First-principles data

crystal  symmetry  system  functional  calculated band gap [eV]  expt.
RuIr3  Fmmm  -  optB88-vdW  0.00  -
CoY3Te (110)  P21/m  13.8 Å slab  HSE03  0.00  -
ordered Mg0.4Zn0.6S (100)  Imm2  7.7 Å slab  r2SCAN  3.39  -
InAg2Mg8 (010)  Imm2  21.3 Å slab  HSE06  0.00  -
HgAlSCl  P3m1  -  HSE06  2.03  -
MoTi5 (001)  P-1  19.8 Å slab  optPBE-vdW  0.00  -
Zn2Ag8Sc  C2/m  -  HSEsol  0.00  -
Nb2HfCN2 (110)  I4mm  11.1 Å slab  HSE06  0.00  -
Zr3ScY2N6  C2/m  -  LDA  0.00  -
spinel silicon nitride  -  -  QSGW  5.47  band gap 5.05 eV
Ta5Mo  P4/mmm  (110) surface, 9.2 Å film  r2SCAN+SOC  0.00  -
WSi  P4/nmm  -  rev-vdW-DF2  0.00  -
Cu2PdSc4Mg  R-3m  -  HSE12s  0.00  -
Cu2Pd3Mg  -  film, in (10-10) orientation,, approx. thickness: 7 Å, orientation: {211} (parent cubic basis), substitution: Ag for outermost Cu  HSE06  0.00  -
AuInSb  P3m1  (11-20) surface, 10.1 Å film  HSE06  0.00  -
RhY2Si2  C2/m  -  HSE06  0.00  -